Calculated properties

Compound & Symmetry & measured & Theory & Calculated widest gap near the Fermi level [eV] & Calculated gap between filled and empty levels [eV] \\
\hline
post-perovskite MgGeO3 & Cmcm & MgGeO3 (Pbca): optical gap = 5.68 eV (polycrystal, 295 K, diffuse reflectance) & HSE12s & 5.504 & 5.504 \\